- K3NaAu2As2 [Pm], at 2 GPa: B3LYP calculated smallest direct gap 1.966 eV
- MnFeCo3Ni3 [Cccm], +1% biaxial strain in the (001) plane: MACE-MPA-0 (machine-learned potential) energy relative to the unstrained cell 1.533 meV/atom, mean in-plane stress, positive in tension 2.107 GPa
- Cu6CoNi [P-6m2]: PET-OMat-S (machine-learned potential) shear modulus (Hill average) 57.94 GPa, Young's modulus (Hill average) 154.7 GPa, elastic constant C11 249.8 GPa, elastic constant C12 133.5 GPa, elastic constant C13 90.67 GPa, elastic constant C33 275.7 GPa
- LuNbCo4 [F-43m]: HSE06 (remark: doubtful: it includes the strain energy of another functional's geometry) formation energy 0.42 eV/atom
- NiPt [P2/m], ε_[001] = +1%, uniaxial: r2SCAN net magnetic moment 0.57 μB/atom; vs experiment: unstrained Ni0.5Pt0.5 (alloy, Fm-3m): saturation moment per atom 0.22 μB (average moment per atom)
- SrCo2Ga5 [Immm]: HSE06 elastic Debye temperature 322.1 K
- B2 CoGa [Pm-3m], at 10 GPa: HSE06 volume 10.9 Å³/atom; vs experiment: CoGa (Pm-3m) at ambient pressure: volume 11.92 Å³/atom (diffraction)
- PbSrSTe [R3m]: PBEsol volume 30.4 Å³/atom